Calculated properties

According to GLLB-SC, Ga2AlN3 (P3m1) has a calculated band gap of 3.84 eV. As measured, Ga2AlN3 (alloy, P63mc) has a band gap of 4.09 eV (film, photoluminescence peak).
According to HSE06@PBE, K2NaGaP2 (Ibam) (+3% uniaxial strain along [010]) has a calculated band gap of 1.90 eV.
According to TPSS, CsGe (Cmcm) has a calculated band gap of 0.00 eV.
According to revPBE, HfZr (P-6m2) has a calculated band gap of 0.00 eV.
At the RPBE level, Ni2Zn3Si (nickel zinc silicide) (Fd-3m) shows a calculated band gap of 0.00 eV.
At the WC level, Sr2ScNbO6 (Amm2) (+3% biaxial strain in the (010) plane, other dimensions held) shows a calculated band gap of 1.73 eV.
At the GW (G₀W₀@PBE) level, zinc-blende ZnO shows a calculated band gap of 1.74 eV. Experimentally, it has a band gap of 3.27 eV (zinc blende).
At the DFT (PBE) level, barium cadmium tantalate (P-3m1) ((0001) biaxial strain, ε = +0.75%) shows a calculated band gap of 3.44 eV.